Computed values

α-quartz SiO2 [P3221] | PBE | unit-cell edge length a: 5.018 Å | lattice parameter c: 5.507 Å | D_calc: 2.492 g cm⁻³ | mean NN distance: 1.623 Å; vs lab value: a = 4.913, c = 5.405 Å (low quartz (α quartz)), density = 2.65 g/cm³ (β-quartz (low-temperature form, trigonal), 293 K)
NiPtCo₂Fe₂ [P4mm], +1.2% biaxial strain parallel to (001) | PBEsol (remark: doubtful: the k-mesh, or the interpolation on it, may be too coarse) | electronic DOS in a window of about ±0.2 eV centered on the Fermi energy: 0.746 states/eV per atom | spin polarisation in the vicinity of the Fermi level: -55.41 %
hcp ruthenium [P6₃/mmc] | PET-OMat-S (machine-learned potential) | shear modulus (VRH average): 176.9 GPa | VRH Young's modulus: 442.3 GPa | C11: 537.4 GPa | C12: 171.6 GPa | C13: 157.9 GPa | C33: 604.4 GPa; vs lab value: shear modulus = 173 GPa (hcp, 298 K, annealed), Young's modulus = 432 GPa (hcp), C11 = 562.6 GPa (hcp, single crystal, 298 K), C12 = 187.8 GPa (hcp), C13 = 168 GPa, C33 = 640.5 GPa
AlB5N6 [R32], +1% biaxial strain in the (0001) plane | revPBE+D3(BJ) | electron band mass: 0.99 m_e
Zn₂CaO₃ [P3m1] | HSE06@PBE | calculated min. direct gap: 2.754 eV
Au5Sn [R32] | PBE | volume: 18.9 Å3/atom; vs lab value: volume = 17.88 Å³/atom (diffraction)
cubic germanium telluride | HSE06 | calculated min. direct gap: 0.340 eV
Pb₂SbPO₆ [Fm3̄m] | PBE | calculated min. direct gap: 2.199 eV
CoV₄Zr₉ [P6₃/mmc] | PBE | volume: 19.5 Å3/atom
TiZr₆GeO₁₆ [C2], -1.2% biaxial strain parallel to (001) | r2SCAN | largest O–ligand distance in the first coordination shell: 2.215 Å | lattice strain Δd/d0 of the (001) planes: 1.649 %
Ge₄SSe₃ [Pm] | rev-vdW-DF2 | calculated min. direct gap: 0.970 eV
AgF (silver fluoride) [P6₃/mmc] | PBE | volume: 19.0 Å3/atom; vs lab value: AgF (Fm-3m): volume = 14.89 Å³/atom (diffraction)
rock-salt lithium fluoride | WC | electron band mass: 0.89 m_e
SnSi₇ [P4̄3m] | PBEsol | D_calc: 3.031 g cm⁻³ | mean NN distance: 2.395 Å | unit-cell edge length a: 5.569 Å | mean distance d_avg of the 4 nearest atoms from the Sn site: 2.526 Å
FeAs (iron arsenide) [Fm3̄m] | WC (remark: not the ground state; doubtful: it includes the strain energy of another functional's geometry) | energy per atom referenced to the P63/mmc structure: 373.5 meV atom⁻¹
Tl₃HgNa₄ [P4̄m2] | PET-OMAD-S (machine-learned potential) | E_f: -0.16 eV atom⁻¹
LaAsTe [Pnma], +1.2% biaxial strain parallel to (001) | PBE | E_strain: 2.903 meV atom⁻¹ | average in-plane stress (tensile positive): 1.346 GPa
Ti2W3Cu [C2], at 6 GPa | PBEsol | volume: 14.9 Å3/atom
GaCuSiO₄ [C2/m] | LAK (remark: doubtful: it includes the strain energy of another functional's geometry) | E_f: -1.94 eV atom⁻¹
TaFeO₂Se₂ [Cmmm] | PBEsol (remark: not the ground state) | largest on-site spin moment: 2.783 μB
AlCuAg [I4mm] | PET-OMat-S (machine-learned potential) | lowest Γ-point phonon frequency excluding acoustic modes (imaginary reported as negative): 133.1 1/cm
Hf3Ni2Si3 [Cmcm], -0.8% biaxial strain in the (010) plane | r2SCAN | electronic DOS in a window of about ±0.4 eV centered on the Fermi energy: 0.434 states/eV per atom | E_strain: 1.765 meV atom⁻¹ | average in-plane stress (tensile positive): -2.272 GPa
Ga₂InScN₄ [Pm], uniaxial [100] strain of +3% | PBE (remark: without LO-TO splitting) | maximum zone-center phonon frequency (no LO-TO splitting): 624 1/cm
NiCoGeSi [P4mm] | PET-OMat-S (machine-learned potential) | volume: 12.3 Å3/atom
WV₂TiN₄ [Pmm2], -0.8% biaxial strain parallel to (001) | PBE | unit-cell edge length a: 2.795 Å | b: 5.413 Å | lattice parameter c: 4.884 Å | D_calc: 8.755 g cm⁻³ | mean NN distance: 2.099 Å | shortest W–neighbor distance in the first coordination shell: 2.091 Å
InGaYN₃ [P3m1] | MACE-MPA-0 (machine-learned potential) | E_f: -0.43 eV atom⁻¹
WSeS (tungsten sulfoselenide) [P3̄m1] | PBE+D3(BJ) | calculated electronic band gap: 0.86 eV; vs lab value: WSeS (P3m1): optical gap = 1.9 eV (film, 1 layer, 0 K, photoluminescence)
ZrSiO₄ (zirconium silicate) [R3̄m], at a pressure of 2 GPa | WC | volume: 22.3 Å3/atom; vs lab value: ZrSiO4 (I41/amd) at ambient pressure: volume = 10.90 Å³/atom (diffraction)
Fe3PtNi2 [C2/m], +1% biaxial strain in the (001) plane | PBE | magnetic moment: 1.63 Bohr magnetons per atom
Al₈Te₃Se₃S₂ [P3m1] | LDA (remark: doubtful: it includes the strain energy of another functional's geometry) | E_f: -0.56 eV atom⁻¹
HgBr₂ (mercuric bromide) [P4₂/nmc], -3% equibiaxial strain in (001), other strain components zero | rev-vdW-DF2 (remark: without LO-TO splitting) | maximum zone-center phonon frequency (no LO-TO splitting): 174 1/cm
TiSiC₂ [P6₃mc] | vdW-DF-cx | E_f: -0.12 eV atom⁻¹